First-principles data

Calculations on YAl2 in Fd-3m with optB88-vdW yield a ΔH_f of -0.6 eV per atom. Measurements on YAl2 (Fd-3m) find a formation enthalpy of -151 kJ/mol (298 K).
Calculations on delafossite YCuO2 in R-3m with DFT-PBEsol yield an a of 3.511 Å, a length of lattice vector c of 16.93 Å, a volumetric mass density of 5.082 g/cm³, a mean nearest-neighbour distance of 1.922 Å and a mean interatomic distance between yttrium and its 6 nearest neighbouring atoms of 2.268 Å. In the lab, it shows a = 3.533, c = 17.136 Å (delafossite).
With DFT-PBEsol, we obtain for InAl2As3 in P3m1 a m_e* of 0.06 m0.
With DFT (LDA), we obtain for YAg2Al in Fm-3m an atomic volume of 19 A^3/atom.
With DFT-PBE, we obtain for Li2O in Fm-3m (remark: without LO-TO splitting) a highest-frequency Γ mode without LO–TO splitting of 523 cm⁻¹. Experimentally, it has a highest zone-centre phonon of 520 cm⁻¹ (antifluorite, powder, Raman spectroscopy).
Calculations on TaWGe in P3m1 with vdW-DF-cx yield an atomic volume of 17 A^3/atom.
With DFT-PBE, we obtain for Ga2AlPAs2 in I-4m2 a ΔH_f of -0.4 eV per atom.
Calculations on HfSiC2 in R3m (-2.4% equibiaxial strain in (0001)) with SCAN yield a calculated energy gap of 1.5 eV.